Computed values

PBE predicts that LaGaSc2O6 (R3) (-1.2% biaxial strain in the (10-10) plane) (remark: doubtful) has a direction-averaged hole mass m_h (harmonic mean) of 1.762 mₑ.

EAM (force field) gives CoAg (P-6m2) ((11-20) plane strained biaxially by -2%) a strain energy of 6.694 meV per atom and an average in-plane normal stress (+ tensile, − compressive) of -3.639 GPa.

PET-OMat-S (machine-learned potential) predicts that Na2CaNI (P4/mmm) (+3% axial strain along [100] at fixed cross-section) has a strain energy of 3.048 meV per atom and a uniaxial tensile stress (negative in compression) of 1.332 GPa.

PBE gives NbMoS2Se2 (P-6m2) an electronic density of states near the Fermi level (within about 0.2 eV) of 0.497 states/eV per atom.

As measured, FeCl2 (R-3m) has a volume of 21.91 Å³/atom (diffraction). r²SCAN+rVV10 predicts that FeCl2 (C2/m) (remark: not the ground state) has a cell volume per atom of 21.1 Å³ per atom.

PBE gives SnMgO2 (P4/nmm) a lowest zone-centre optic mode frequency (negative when imaginary) of 24.44 cm-1, a ⟨ε_∞⟩ of 6.300, a directionally averaged long-wavelength refractive index of 2.510 and a linear birefringence (e-ray index minus o-ray index) of -0.316.

PBE+U gives Cu2Ni2O3 (Fddd) a largest atomic spin magnetic moment of 1.740 Bohr magnetons.

rev-vdW-DF2 predicts that ordered W0.5Mo0.5Te2 (P-6m2) (+1.6% [1-100] uniaxial strain) has a cell volume per atom of 25.6 Å³ per atom.

MACE-MPA-0 (machine-learned potential) predicts that LaPt5 (P6/mmm) has a formation energy of -0.77 eV atom⁻¹.

PET-OMat-S (machine-learned potential) gives ordered CoGe0.25Si0.75 (P21) a K_0 of 196 GPa.

LDA gives B1 NaBr an electron effective mass of 0.29 mₑ.

LDA gives Sc3GaO6 (R3) a cell volume per atom of 10.8 Å³ per atom.

In the lab, unstrained Te (crystalline tellurium, P3121) shows a highest zone-centre phonon of 142 cm⁻¹ (Raman scattering). PBE+D3(BJ) gives trigonal Te (P3121) ((0001) plane strained biaxially by +2.4%) (remark: without LO-TO splitting) a highest optical phonon frequency at Γ of 129 cm-1.

PBE+U gives KCrSn3O8 (Cm) a cell volume per atom of 13.7 Å³ per atom.

PET-OMat-S+D3(BJ) (machine-learned potential) gives InSbSe2Te (R3m) a C44 of 7.28 GPa.

MACE-MPA-0 (machine-learned potential) gives TaTi3 (Fm-3m) a C11 of 108.9 GPa, a C12 of 116.5 GPa and a C44 of 33.73 GPa.

When unstrained ZnS (4H, P63mc) is measured, the band gap is 3.85 eV. rSCAN predicts that 4H-ZnS ((0001) plane strained biaxially by -1.6%) has a computed minimum direct energy gap of 2.821 eV.

When Ta2O5 (phase not stated) is measured, the density is 8.24 g/cm³. PBEsol predicts that Ta2O5 (I4/mmm) has a lattice parameter a of 5.252 Å, a c-axis lattice parameter of 9.590 Å, a ρ_calc of 5.548 g/cm^3, a nearest-neighbor distance averaged over all atoms of 1.909 Å, a min. O–1NN distance of 1.887 Å and a maximum first-shell bond length around oxygen of 1.926 Å.

PBEsol predicts that W2Si3C5 (I-4m2) ((001) plane strained biaxially by -2%) (remark: doubtful: the average over energy may be far from the value at the Fermi level itself, and can even change the other way) has an electronic density of states near the Fermi level (within about 0.2 eV) of 0.366 states/eV per atom.

PBE gives an ultrathin sheet of VReS4 a nearest-neighbor distance averaged over all atoms of 2.355 Å, a z_max − z_min of the atomic positions of 3.058 Å, a lattice parameter a of 3.127 Å, a b-axis lattice constant of 5.432 Å and an average distance from the V site to its 6 nearest neighbors of 2.353 Å.

PBEsol gives NbMnC (Pnc2) a lattice parameter a of 5.100 Å, a b-axis lattice constant of 4.612 Å, a c-axis lattice parameter of 5.919 Å, a ρ_calc of 7.627 g/cm^3, a nearest-neighbor distance averaged over all atoms of 2.046 Å and a min. C–1NN distance of 2.039 Å.

PW91 predicts that Cd4SSeTe2 (Pm) (at 0.5 GPa) (remark: doubtful) has a direction-averaged hole mass m_h (harmonic mean) of 0.456 mₑ.

When Lu2O3 (I213) is measured, the volume is 13.94 Å³/atom (diffraction). SevenNet-l3i5 (machine-learned potential) predicts that monoclinic Lu2O3 (C2/m) has a cell volume per atom of 12.9 Å³ per atom.

PBEsol predicts that TiIrPd2Si4 (Pm) ((001) plane strained biaxially by +1%) has a cell volume per atom of 14.2 Å³ per atom.

PBEsol gives ordered Ga0.75Al0.25P0.5Sb0.5 (P3m1) (keeping the Ga3AlP2As2 lattice) a computed band gap of 0.00 eV.

SevenNet-l3i5 (machine-learned potential) predicts that Ge9Sn2Si (Cm) (+0.75% [001] uniaxial strain) has a strain energy of 0.278 meV per atom and a uniaxial tensile stress (negative in compression) of 0.468 GPa.

LDA predicts that PbMgSeTe (P3m1) (at a pressure of 1.5 GPa) has an electron effective mass of 0.35 mₑ.

PBE+D3(BJ) gives ordered Cd0.5Zn0.5Te (P3m1) ((0001) plane strained biaxially by -0.8%) an electron effective mass of 0.08 mₑ.

LDA predicts that SnZnSSe (R3m) (remark: without LO-TO splitting) has a highest optical phonon frequency at Γ of 330 cm-1.

PBE gives ordered CoNiSi0.5Ge0.5 (P3m1) (remark: doubtful) a cell volume per atom of 11.4 Å³ per atom.

PBE gives Hf2MoMnAl2 (Amm2) a net magnetic moment μ of 0.20 Bohr magnetons per atom.

PBE+U predicts that MnTaF6 (P42/mcm) has a largest atomic spin magnetic moment of 4.670 Bohr magnetons.